Computed values

| Formula | Space group | System | Theory | Remark | Highest phonon wavenumber at q = 0 (without LO–TO splitting) [cm-1] | measured |
|---|---|---|---|---|---|---|
| ZrYSb | P4/nmm | - | PBEsol | without LO-TO splitting | 236 | - |
| TiAgCuFr₂Te₄ | C222 | - | HISS+SOC | without LO-TO splitting | 291 | - |
| Mg₂Cd₃SeTe₄ | I4̄m2 | at 4 GPa | r2SCAN | without LO-TO splitting | 294 | - |
| Ir₂VTa | I4̄m2 | on the lattice of TaCoIr2 | PET-OMat-S (machine-learned potential) | without LO-TO splitting | 264 | - |
| Li₃Cs₂At₅ | C2/m | +3.6% biaxial strain in the (100) plane | PET-MAD-S 1.6 (machine-learned potential) | without LO-TO splitting | 273 | - |
| TaSTe | F4̄3m | - | PBEsol | without LO-TO splitting | 387 | - |
| PdBa | P6₃/mmc | - | HSE03 | without LO-TO splitting | 142 | - |
| Zn3V2O8 | P-1 | at 5 GPa | HSE06 | without LO-TO splitting | 952 | - |
| 8H-ZnS | P63mc | -3.6% biaxial strain in the (10-10) plane, other dimensions held | HISS | without LO-TO splitting | 385 | unstrained ZnS (F-43m): highest zone-centre phonon 277 cm⁻¹ (Raman scattering at room temperature) |
| PtTiGe | P6₃/mmc | - | PBEsol | without LO-TO splitting | 247 | - |
| Si₂S₃O | C2 | +1% biaxial strain in the (010) plane | HSE06 | without LO-TO splitting | 971 | - |
| Cr₃N | P6₃22 | -4.5% biaxial strain in the (0001) plane | HSE06 | without LO-TO splitting | 762 | - |
| CuKS | Pnma | - | PET-OMAD-S (machine-learned potential) | without LO-TO splitting | 421 | - |
| CuRu₂W | Cmcm | - | MACE-MPA-0 (machine-learned potential) | without LO-TO splitting | 235 | - |
| corundum-type indium oxide | R3̄c | +0.75% biaxial strain in the (11-20) plane | PBEsol | without LO-TO splitting | 582 | unstrained In2O3 (R-3c): highest zone-centre phonon 590.3 cm⁻¹ (powder, room-temperature Raman scattering) |
| CuCaGeSi₂ | I4mm | - | PBEsol | without LO-TO splitting | 315 | - |
| Cu2HgSnTe4 | I-42m | +1.5% biaxial strain in the (001) plane | PET-MAD-S 1.6 (machine-learned potential) | without LO-TO splitting | 180 | - |
| GaNi₂Pd | P4/mmm | -1.6% biaxial strain in the (110) plane | HSE06 | doubtful: it relaxed to a cell whose proportions differ from the given one's by over 8%; without LO-TO splitting | 258 | - |
| SrBa₃C₈ | C2 | - | HSE06 | without LO-TO splitting | 1936 | - |
| CH4 | I-43m | at 1.5 GPa | vdW-DF3-opt2 | without LO-TO splitting | 3099 | - |
| Hf₅Ta₂ | I4/mmm | - | PBEsol | without LO-TO splitting | 159 | - |
| In₂K₃Br₅ | I4/mmm | +1.12% shear strain between [110] and [001] | PBEsol | without LO-TO splitting | 135 | - |
| V2MoCr | F-43m | - | PBEsol | without LO-TO splitting | 312 | - |
| CsCl-type InPd | - | +1.6% uniaxial strain along [110], other dimensions held | LDA | without LO-TO splitting | 150 | - |
| TaNa₂RbSe₄ | I4̄2m | at 8 GPa | r2SCAN | without LO-TO splitting | 297 | - |
| HgCu₂GeS₂Te₂ | Fmm2 | - | r2SCAN | without LO-TO splitting | 315 | - |
| ZrMoN2 | Amm2 | - | PET-OMat-S (machine-learned potential) | without LO-TO splitting | 609 | - |
| Cs2Zn2SnTe4 | C2/m | on the lattice of Cs2Cd2SnTe4 | r2SCAN | without LO-TO splitting | 187 | - |
| CdGeO₃ (cadmium metagermanate) | R3̄ | on the lattice of ZnGeO3 | r2SCAN | without LO-TO splitting | 821 | - |
| MgS | F-43m | - | PBEsol | without LO-TO splitting | 334 | MgS (Fm-3m): highest zone-centre phonon 240 cm⁻¹ (infrared spectroscopy) |
| BaSi₂ (barium disilicide) | P4₃32 | -1% biaxial strain in the (111) plane | HSE06 | without LO-TO splitting | 382 | BaSi2 (orthorhombic, Pnma): highest zone-centre phonon 486 cm⁻¹ (film, Raman microscopy) |
| ZrTe₂ (zirconium ditelluride) | R3̄m | +1% biaxial strain in the (0001) plane, other dimensions held | HSE06+D3(BJ) | without LO-TO splitting | 230 | - |